DFT results

At the rVV10 level, copper gallium diselenide (CuGaSe2) (Pm, no. 6) (under 0.5 GPa pressure) shows a volume of 21.8 Å3/atom. Experimentally, CuGaSe2 (I-42d) at ambient pressure has a volume of 21.76 Å³/atom (293 K, diffraction). According to MS-B86bl, ordered Ti0.5Zr0.5Cu (P4mm, no. 99) has a calculated band gap of 0.00 eV. According to HSE06, ZrW2MoSi8 (Pmmm, no. 47) has an E_form of -0.39 eV per atom. At the LDA level, Cd6SeTe5 (P3m1, no. 156) shows a volume of 32.5 Å3/atom.